Compound  Space group  Method  Volume per atom [Å³/atom]  observed
Ba2Ag3US6  C2/m  r2SCAN+rVV10  24.1  -
Mg₈Sb  I4/mmm, No. 139  r2SCAN meta-GGA  22.7  -
Ca₂RuIr₃Si₄  P4̄m2, No. 115  r2SCAN meta-GGA  16.8  -
HoYGeI₂  P3m1, No. 156  r2SCAN+rVV10  32.2  -
Na4HgP2  R-3m  r2SCAN+rVV10  25.7  volume = 26.32 Å³/atom (diffraction)
Ta₄Fe₃  I4/mmm, No. 139  r2SCAN meta-GGA  15.2  -
Tb₂Mo₃Si₄  P2₁/c, No. 14  r2SCAN meta-GGA  16.8  -
vacancy-ordered double perovskite potassium hexabromopalladate  -  r2SCAN+rVV10  29.3  -
ScMoO₄Cl  C2/m, No. 12  r2SCAN meta-GGA  18.9  -
MnPd₃Pt₃  R3̄, No. 148  r2SCAN meta-GGA  15.0  -
Li₄CuPu₃S₈  R3̄m, No. 166  r2SCAN meta-GGA  19.8  -
La3Pt6Ga2  Im-3m  r2SCAN meta-GGA  20.7  -
Cs₄RbPu₃O₁₂  I4/mmm, No. 139  r2SCAN+U  18.3  -
Ce₃AmO₈  R3̄m, No. 166  r2SCAN meta-GGA  13.3  -
Pd₃Ag₂Ga  Cmmm, No. 65  r2SCAN meta-GGA  15.5  -
Sr₃(PO₄)₂ (tristrontium phosphate)  Cmce, No. 64  r2SCAN meta-GGA  14.9  Sr3(PO4)2 (R-3m): volume = 12.69 Å³/atom (diffraction)
RaSr₃Zr₄O₁₂  Amm2, No. 38  r2SCAN meta-GGA  14.3  -
Cr₂TiTe₄  Cm, No. 8  r2SCAN meta-GGA  25.3  -
Tl3AuO6  P-1  r2SCAN meta-GGA  13.7  -
La₂AcS₃  Immm, No. 71  r2SCAN+rVV10  26.2  -
ScZr₂  P6/mmm, No. 191  r2SCAN meta-GGA  23.0  -
TaNb₂Mo₅  I4/mmm, No. 139  r2SCAN meta-GGA  16.4  -
Ag₉Ge₂O₈(NO₃)  P1, No. 1  r2SCAN meta-GGA  14.4  -
Ca₂MgAu₃Al₄  P4̄m2, No. 115  r2SCAN meta-GGA  20.5  -